Simulation summary

LAK predicts that barium orthosilicate (space group P21/m) (-3.6% equibiaxial strain in (100)) has a volume of 17.6 Å³/atom. Experimentally, unstrained Ba2SiO4 (Pnma) has a volume of 15.84 Å³/atom (diffraction).
PET-OMAD-S (machine-learned potential) gives Ta8Li (space group I4/mmm) a formation energy per atom of 0.16 eV atom⁻¹.
PET-MAD-S 1.6 (machine-learned potential) gives strontium calcium gallium arsenide (Sr2CaGa2As4) (space group C2/m) a volume of 25.3 Å³/atom.
AM05 predicts that Zn3SeTe2 (space group C222) (-1.5% biaxial strain in the (001) plane) has a theoretical smallest direct gap of 0.420 eV.
HSEsol predicts that As5 S3 Sb1 Se6 (space group Cm) (uniaxial ε_[100] = +3%, ε_⊥ = 0) has a theoretical band gap of 0.87 eV.
GFN1-xTB (tight binding) predicts that As1 Ga2 P1 (space group P-4m2) (using the In2PAs cell parameters) (remark: without LO-TO splitting) has an ω_max(Γ) of 229 cm-1.
r²SCAN gives gallium aluminum arsenide (Ga2AlAs3) (space group C222) a formation energy per atom of -0.51 eV atom⁻¹.
HSE predicts that AuPb intermetallic (space group P21/m) has a N(E) within ~0.2 eV of E_F of 0.366 states/eV per atom and an average v_F of 11.39 10⁵ m/s.
HSE predicts that Sr10N4SeS3 (space group P1) has a m_e* of 0.30 m0.
MACE-MPA-0 (machine-learned potential) predicts that Co7Rh intermetallic (space group Imm2) has a volume of 11.4 Å³/atom.
SCAN gives W3CoNi4 intermetallic (space group P4/mmm) a N(E) within ~0.2 eV of E_F of 0.735 states/eV per atom, a spin polarization ratio near the Fermi energy of -20.31 % and a largest local magnetic moment (spin contribution) of 1.863 μB.
GGA-PBEsol predicts that Ti2CdI4 (space group C2/m) has a volume of 32.3 Å³/atom.
r²SCAN predicts that Cu2 Se3 Si1 (space group Cc) has a lattice parameter a of 6.678 Å, a b-axis lattice constant of 11.73 Å, a c of 6.680 Å, a D_calc of 5.247 g cm⁻³, an average nearest-neighbour interatomic distance of 2.321 Å and an interaxial angle β in the conventional cell of 108.5 degrees. Experimentally, it has a = 6.669, b = 11.797, c = 6.633 Å (single crystal, single-crystal X-ray diffraction, on the paper's own axes) and a density of 5.15 g/cm³ (β, monoclinic).
PET-OMat-S (machine-learned potential) gives Bi1 Sb1 Sc2 (space group R-3m) a G_H of 28.61 GPa, a VRH Young's modulus of 73.99 GPa, a C11 of 95.65 GPa, a C12 of 35.76 GPa, a C13 of 47.43 GPa and a C33 of 84.14 GPa.
SOGGA gives rhenium platinum oxide (RePt3O6) (space group Cmmm) (using the MnPt3O6 cell parameters) a N(E) within ~0.2 eV of E_F of 0.518 states/eV per atom.
r²SCAN gives hafnium oxide (Hf2O) (space group P42/mnm) a D_calc of 13.39 g cm⁻³, an average nearest-neighbour interatomic distance of 2.174 Å, a lattice parameter a of 5.327 Å, a c of 3.259 Å and an average of the 3 shortest interatomic distances from the Hf site of 2.244 Å.
GGA-PBEsol gives gallium aluminum phosphide (GaAl5P6) (space group P31m) (uniaxial strain ε = +0.5% along [11-20]) a ΔE vs. the undeformed cell of 0.189 meV atom⁻¹ and a uniaxial stress (tension positive) of 0.625 GPa.
r²SCAN gives zinc sulfide (space group P63mc) (P = 10 GPa) a m_e* of 0.21 m0. Measurements on ZnS (phase not stated) at ambient pressure find an electron mass of 0.27 m_e.
PET-OMat-S (machine-learned potential) gives Ru4Cu3Al3 intermetallic (space group Cm) (-0.8% equibiaxial strain in (001)) a ΔE vs. the undeformed cell of 0.850 meV atom⁻¹ and a mean biaxial stress (tension positive) of -1.256 GPa.
DFT-LDA predicts that Cd3 Hg1 S3 Se1 (space group P4/mmm) has a N(E) within ~0.2 eV of E_F of 0.170 states/eV per atom.
SevenNet-l3i5+D3(BJ) (machine-learned potential) predicts that C7H11NO5 (space group P-1) (uniaxial strain ε = -1% along [010]) has a volume of 8.4 Å³/atom. Measurements on unstrained C7H11NO5 (P-1) find a volume of 9.05 Å³/atom (295 K, diffraction).
r²SCAN predicts that hafnium zirconium silicide (HfZrSi2) (space group P4/mmm) (uniaxial strain ε = +2% along [100]) has a N(E) within ~0.2 eV of E_F of 0.206 states/eV per atom, an average v_F of 4.182 10⁵ m/s, a ΔE vs. the undeformed cell of 2.073 meV atom⁻¹ and a uniaxial stress (tension positive) of 1.766 GPa.
SCAN+rVV10 predicts that Br1 F2 Na1 (space group R-3m) (P = 5 GPa) has a theoretical band gap of 1.38 eV.
r²SCAN predicts that indium gallium aluminum antimonide (InGa3AlSb5) (space group Cm) (uniaxial strain ε = +3% along [1-100]) (remark: doubtful: the gap is so narrow that the bands may be crossed or inverted) has a theoretical band gap of 0.05 eV.
EAM (force field) gives Ti2CuAl2 intermetallic (space group R3m) (uniaxial strain ε = +2% along [0001]) a ΔE vs. the undeformed cell of 2.034 meV atom⁻¹ and a uniaxial stress (tension positive) of 1.945 GPa.
r²SCAN predicts that lanthanum gold silicide (LaAu6Si2) (space group P4/mmm) (-1.6% equibiaxial strain in (001)) has a N(E) within ~0.2 eV of E_F of 0.352 states/eV per atom and a mean biaxial stress (tension positive) of -0.442 GPa.
HSE predicts that scandium phosphide (space group P-6m2) (remark: doubtful: it includes the strain energy of another functional's geometry) has an energy relative to the NiAs-type phase of 239.4 meV atom⁻¹.
r²SCAN gives HfFe5 intermetallic (space group F-43m) (-1% equibiaxial strain in (001)) a N(E) within ~0.2 eV of E_F of 0.368 states/eV per atom, a spin polarization ratio near the Fermi energy of -29.01 %, a largest local magnetic moment (spin contribution) of 3.036 μB, a M_orb for the most magnetic atomic species of 0.043 μB, a ΔE vs. the undeformed cell of 2.545 meV atom⁻¹ and a mean biaxial stress (tension positive) of -3.140 GPa.
OFR2 gives As1 Ge1 Mg1 Sb1 (space group Ama2) (C2-ordered, unlike-pair fraction 58%) (remark: doubtful: it includes the strain energy of another functional's geometry) a formation energy per atom of -0.11 eV atom⁻¹.
HSE gives Nb1 S1 Se5 Ti2 (space group P3m1) (+1% equibiaxial strain in (0001)) a theoretical band gap of 0.00 eV.
GGA-PBEsol gives BaHfP2O8 (space group P-3m1) a min. optical phonon freq. at Γ (imag. as negative) of -49.70 cm-1, a strong optical absorption onset E_onset at 10 μm⁻¹ of 5.375 eV, a reflectance at 589 nm of 8.400 %, an index of refraction at 589 nm of 1.816, an imaginary refractive index (589 nm) of 0.000 and an index of refraction at 193 nm of 1.829.
GGA-PBEsol gives niobium dicarbide (space group P6/mmm) a theoretical band gap of 0.00 eV.